Task: estimate the hybrid DFT (HSE06) result for the $\mathrm{Au_{Ag}}$ defect in TiMo$_{5}$IrAg [Pmm2] (1 in 4).
Answer: energy of substitution -1.08 eV

Q: What does hybrid DFT (HSE06) give for ordered BaSe$_{1.5}$S$_{0.5}$ [P1]?
A: The computed widest band gap in the vicinity of the Fermi level is 1.729 eV and the computed E$_{gap}$ (HOMO-LUMO) is 1.729 eV.

Q: What does SOGGA give for a neutral In vacancy in Sr3InO [Pmma] (30-atom cell)?
A: The N(E) within ~0.4 eV of E$_{F}$ is 0.594 states/eV per atom.

Q: What does DFT (r2SCAN) give for Y$_{2}$Ag$_{2}$Mg$_{2}$Ga [Cm]?
A: The N(E) within ~0.4 eV of E$_{F}$ is 0.584 states/eV per atom, the G$_{Hill}$ is 27.83 GPa, the VRH-averaged elastic modulus E is 73.20 GPa, the E$_{mix}$ (ref. Y$_{2}$Ag$_{2}$Ga$_{3}$ and Y$_{2}$Ag$_{2}$Mg$_{3}$, both C2/m) is 7.495 meV atom⁻¹, the isotropic Poisson ratio (VRH) is 0.315 and the longitudinal sound speed in the polycrystalline material is 4.316 km s⁻¹.

Task: estimate the hybrid DFT (HSE06) result for the $\mathrm{Co_{Mg}}$ defect in pyrite-type magnesium peroxide (1 in 16) (remark: doubtful: two programs disagree under PBEsol).
Answer: computed widest band gap in the vicinity of the Fermi level 4.901 eV, computed E$_{gap}$ (HOMO-LUMO) 4.901 eV, total magnetization of the cell 3 μB and largest atomic spin magnetic moment 2.683 μB
As measured, MgO2 (Pa-3) has an optical gap of 4.41 eV (nanostructure, UV-Vis absorption).

Task: estimate the hybrid DFT (HSE06) result for MgP$_{2}$ [Pna2$_{1}$].
Answer: computed widest band gap in the vicinity of the Fermi level 2.078 eV and computed E$_{gap}$ (HOMO-LUMO) 2.078 eV

Q: What does PET-OMat-S+D3(BJ) (machine-learned potential) give for ZrGeSSe$_{3}$ [Cmc2$_{1}$]?
A: The lowest zone-center optical phonon frequency (negative if imaginary) is 41.03 cm⁻¹.

Task: estimate the DFT (PBEsol) result for the $\mathrm{Pd_{Ag}}$ defect in Zr$_{2}$AgIn [P4/mmm] (1 in 8).
Answer: energy of substitution -1.06 eV

Task: estimate the MS2 result for the (110) surface of RbKNaSb [F-43m] (8.6 Å film).
Answer: computed minimum direct band gap 0.482 eV

Q: What does DFT-LDA give for the (110) surface of ZrNb4Mn5 [P4/mmm] (8.6 Å film)?
A: The computed E$_{gap}$ is 0.00 eV.

Q: What does r2SCAN+D3(BJ)-ATM give for Ba substituting for La in Sr2La2O5 [Cmce] (1 in 8)?
A: The total magnetization of the cell is 0.903 μB and the largest atomic spin magnetic moment is 0.136 μB.

Q: What does PBEsol+DMFT give for the (001) surface of NiAu2Zn2 [C2/m] (15.9 Å film)?
A: The long-time d-shell moment in the paramagnet (maximum over sites) is 0.129 μB, the largest unscreened (instantaneous) d-shell local moment is 0.937 μB and the QP mass enhancement is 1.308.

Task: estimate the DFT (PBEsol) result for the (001) facet of Zr$_{2}$Nb$_{2}$C$_{3}$ [C2/m] (16.0 Å film).
Answer: N(E) within ~0.2 eV of E$_{F}$ 0.528 states/eV per atom

Task: estimate the DFT (PBEsol) result for Cu$_{4}$MnSe$_{4}$ [I$\bar{4}$2m] (remark: without LO-TO splitting).
Answer: highest Γ-point phonon frequency 257 cm⁻¹

Task: estimate the SevenNet-l3i5 (machine-learned potential) result for the $\mathrm{Al_{Ge}}$ defect in ordered Ge$_{0.2}$Si$_{0.8}$ [I4$_{1}$/amd] (1 in 10).
Answer: energy of substitution 0.19 eV

Task: estimate the hybrid DFT (HSE06) result for the $\mathrm{Cl_{S}}$ defect (next to 6 Pb) in Pb$_{6}$SnS$_{7}$ [R$\bar{3}$] (1 in 28) (remark: doubtful: the k-mesh, or the interpolation on it, may be too coarse).
Answer: computed widest band gap in the vicinity of the Fermi level 0.684 eV